Computed values

Within PBEsol, the intermetallic AuAl (0 0 1) surface (P4/nmm, No. 129) (21.0 Å thick layer) is found to have a mean density of states in a window of roughly ±0.2 eV centred on EF of 0.259 states/eV per atom.

Within r2SCAN, the MnP-type IrSi (0 1 0) surface (Pnma, No. 62) (4.9 Å thick layer) is found to have a work function Φ of 5.07 eV. In the lab, IrSi (Pnma) shows a work function of 5.08 eV (photoemission in UHV).

Within r2SCAN, the (100) surface of BaSbO2Cl (Cmcm) (11.6 Å film) is found to have a calculated band gap of 2.26 eV.

The P_Sb⁰ defect (next to 1 Al and 3 In) in In4Al4P5Sb3 (Pm, No. 6) (64-atom cell, μi = μi(pure element)) was studied in PET-OMat-S+D3(BJ) (machine-learned potential), where its defect formation energy equals -0.68 eV.

The Ga_Si defect (5-fold site) in yttrium niobium iridium silicide (Y2NbIr4Si3) (P-4m2, No. 115) (on 1 of 12 sublattice sites) was studied in PET-OMAD-S (machine-learned potential), where its substitution energy equals 1.24 eV.

Within r2SCAN+D3(BJ)-ATM, Re substituting for In in corundum-type In2O3 (R-3c) (1 in 16) (remark: doubtful: the moment doesn't fit the electron count, so bands are partly filled on this k-mesh) is found to have a net μ_spin per cell of 2.963 μB and a largest atomic spin magnetic moment of 1.744 μB.

The Bi_Si defect in Mg4TiSiO8 (C2/m, No. 12) (on 1 of 4 sublattice sites) was studied in HSE06, where its calculated widest band gap in the vicinity of the Fermi level equals 1.630 eV, its calculated HOMO-LUMO gap equals 1.137 eV, its net μ_spin per cell equals 1 μB and its largest atomic spin magnetic moment equals 0.218 μB.

Within HSE06, the (10-10) surface of Sc4PtCu2Ga (R-3m) (5.3 Å film) is found to have a calculated band gap of 0.00 eV.